When tetragonal MgCdZn$_2$O$_4$ in No. 121 is calculated with DFT-PBEsol, the elastic Debye temperature is 355.1 K.

Experiment gives MnCu2Al (Fm-3m) a band gap of 0 eV (Heusler, metallic, no gap). We ran TM on MnCu$_2$Al Heusler alloy in No. 225 and found that its calculated band gap is 0.00 eV.

We ran HSE12s on tetragonal ScAuAg in No. 107 (under uniaxial strain of +1% in the [110] direction) and found that its volume is 18.7 Å³ per atom.

When tetragonal MgHgGe$_2$As$_4$ in No. 82 (under uniaxial strain of +1.2% in the [001] direction) is calculated with hybrid DFT (HSE06), the calculated smallest direct gap is 0.646 eV, the energy relative to the unstrained cell is 0.568 meV/atom and the uniaxial stress, positive in tension is 0.614 GPa.

We ran DFT-PBEsol on cubic Hf$_3$TaN in No. 221 and found that its lowest optical phonon at the zone centre (negative if imaginary) is 120.6 cm⁻¹.

We ran hybrid DFT (HSE06) on SnSiAs2 in I-42d and found that its lowest optical phonon at the zone centre (negative if imaginary) is 40.22 cm⁻¹.

When ScZr2N2 in Immm is calculated with DFT (r2SCAN), the energy of formation is -1.62 eV per atom.

When monoclinic Ca$_3$Al$_2$GaSi$_2$NbO$_{14}$ in No. 5 is calculated with DFT (r2SCAN), the highest zone-centre vibration of the computed cell is 998.4 cm⁻¹ and the energy of mixing from Ca3Al3Si2NbO14 and Ca3Ga3Si2NbO14 in the P321 structure is 0.377 meV/atom.

When TaRu3Co2 in P-6m2 is calculated with AM05, the energy of formation is 0.19 eV per atom.

When As2 Eu1 Mg2 in P$\bar{3}$m1, trigonal is calculated with hybrid DFT (HSE06) (remark: doubtful), the calculated band gap is 1.12 eV.

We ran MACE-MPA-0 (machine-learned potential) on LaSc2NC2 in P-3m1 and found that its volume is 14.3 Å³ per atom.

When tetragonal Au$_5$InAl$_4$ in No. 123 is calculated with hybrid DFT (HSE06), the density of states within about 0.2 eV of the Fermi level is 0.288 states/eV per atom.

We ran DFT-PBEsol on In2Ga2AsP3 in R3m (at 1 GPa) and found that its lowest optical phonon at the zone centre (negative if imaginary) is 39.40 cm⁻¹.

We ran r²SCAN+D3(BJ) on triclinic Sn$_2$S$_3$Se in No. 2 ((100)-plane biaxial strain: +0.8%) and found that its volume is 24.4 Å³ per atom.

We ran DFT-PBEsol on B19 TiAu in Pmma (-1% biaxial strain in the (100) plane) (remark: without LO-TO splitting) and found that its top optical phonon is 240 cm⁻¹.

When CsNaO in P4/nmm is calculated with DFT-PBEsol, the volume is 21.1 Å³ per atom.

When monoclinic TlSbF$_4$ in No. 5 ((001)-plane biaxial strain: -1%) is calculated with DFT (r2SCAN), the lowest optical phonon at the zone centre (negative if imaginary) is 43.82 cm⁻¹.

When trigonal Nb$_4$V$_2$Mo$_3$ in No. 164 is calculated with DFT-PBEsol, the volume is 15.7 Å³ per atom.

When LaRuP in P63/mmc is calculated with SCAN, the volume is 20.5 Å³ per atom.

When orthorhombic Bi$_4$Se$_3$O$_4$ in No. 38 is calculated with DFT-PBEsol (remark: doubtful), the hole mass (harmonic mean over directions) is 0.415 m_e.

We ran hybrid DFT (HSE06) on hexagonal ZrAuGe in No. 187 and found that its calculated band gap is 0.00 eV.

Experiment gives unstrained AlB2 (hexagonal AlB2-type, P6/mmm) a highest zone-centre phonon of 980 cm⁻¹ (Raman scattering). When hexagonal aluminum diboride in No. 191 (under uniaxial strain of -1.2% in the [11-20] direction) is calculated with SG4 (remark: without LO-TO splitting), the top optical phonon is 1025 cm⁻¹.

When Co4N in Pm-3m is calculated with DFT-PBEsol (remark: without LO-TO splitting), the top optical phonon is 648 cm⁻¹.

We ran hybrid DFT (HSE06) on trigonal TlCaRhI$_6$ in No. 149 and found that its calculated smallest direct gap is 2.426 eV.

When tetragonal BaWSe$_4$ in No. 141 ((001)-plane biaxial strain: -2%) is calculated with PET-OMat-S+D3(BJ) (machine-learned potential), the volume is 34.3 Å³ per atom.

When monoclinic Hf$_2$N$_2$O in No. 12 is calculated with PBEsol0, the calculated band gap is 3.50 eV.

When orthorhombic Rb$_2$Li$_2$HfSe$_4$ in No. 21 is calculated with hybrid DFT (HSE06), the calculated band gap is 3.52 eV.

We ran HISS on ε-tantalum mononitride in No. 189 (at 8 GPa) and found that its density of states within about 0.2 eV of the Fermi level is 0.057 states/eV per atom.

When BeInAlTe2Se2 in C2 is calculated with rVV10, the calculated band gap is 0.68 eV.

When FrNaTe in P4/nmm is calculated with DFT (r2SCAN), the lattice constant a is 5.370 Å, the lattice constant c is 8.721 Å, the density is 4.934 g/cm³, the mean distance to the nearest neighbour is 3.454 Å and the mean distance from Te to its 4 nearest neighbours is 3.172 Å.

We ran PET-OMAD-S (machine-learned potential) on monoclinic SnPbGe$_7$Si in No. 8 and found that its transverse speed of sound in a polycrystal is 2.264 km/s and its elastic Debye temperature is 256.2 K.

We ran DFT-PBEsol on cubic Nb$_2$WMo in No. 216 and found that its bulk modulus is 245 GPa.